Calculated properties

* La3MnN [P4/mmm]: r2SCAN meta-GGA (remark: doubtful) cell volume per atom 25 Å³/atom
* NbF4 [I4/mmm]: vdW-DF-cx cell volume per atom 14 Å³/atom
* TaW2MoP4 [C2]: r2SCAN meta-GGA cell volume per atom 15 Å³/atom
* TiPtAuZn [I-4m2]: GGA-PBEsol cell volume per atom 15 Å³/atom
* Ga3AlN4 [R3m]: CHGNet 0.3.0 (machine-learned potential) cell volume per atom 11 Å³/atom
* Hg3Zn4Te7 [I-4m2]: PET-OMAD-S (machine-learned potential) cell volume per atom 31 Å³/atom
* Ti2TaGe2Si4 [C222]: GGA-PBEsol cell volume per atom 15 Å³/atom
* YRhC2 [Amm2], +2% uniaxial strain parallel to [010]: r2SCAN meta-GGA cell volume per atom 13 Å³/atom
* Ta2Nb7 [C2/m], -2% biaxial strain in the (100) plane: r2SCAN meta-GGA cell volume per atom 18 Å³/atom
* In2LuAlS6 [R3]: r2SCAN meta-GGA cell volume per atom 21 Å³/atom
* BeO (beryllium monoxide) [P42/mnm], ε_biax = +1.5% in the (110) plane: MACE-MPA-0 (machine-learned potential) cell volume per atom 7 Å³/atom; vs experimental value: unstrained BeO (P42/mnm): volume 6.97 Å³/atom (diffraction)
* Lu2CuO4 [Cmce]: r2SCAN meta-GGA cell volume per atom 12 Å³/atom
* AlW2Ti [Imm2]: SOGGA cell volume per atom 15 Å³/atom
* LiLa2CuO2S2 [P-4m2], ε_biax = +0.8% in the (100) plane: r2SCAN meta-GGA cell volume per atom 17 Å³/atom
* TiRu3 [Pm-3m]: HISS+SOC cell volume per atom 14 Å³/atom
* Li2TaNbO4 [P-3m1], superlattice with a 2 + 2 repeat: GGA-PBEsol cell volume per atom 9 Å³/atom
* ZrAlC2 [P4/mmm]: r2SCAN+rVV10 cell volume per atom 12 Å³/atom
* Ag5Zn [P-6m2]: r2SCAN meta-GGA cell volume per atom 17 Å³/atom
* TiNiPt3 [Cm]: r2SCAN meta-GGA cell volume per atom 14 Å³/atom
* HfAu4Zn [Cmmm]: HSE03 cell volume per atom 18 Å³/atom
* CsAuZnTe2 [Cmme]: GGA-PBEsol cell volume per atom 33 Å³/atom
* TiTaNbAl9 [Fmm2]: MACE-MPA-0 (machine-learned potential) cell volume per atom 15 Å³/atom
* HgZn7S6Te2 [P3m1], ε_biax = +2% in the (0001) plane: PET-OMat-S+D3(BJ) (machine-learned potential) cell volume per atom 23 Å³/atom
* Cr2PdNi3P3 [Amm2]: HSE06 hybrid DFT cell volume per atom 12 Å³/atom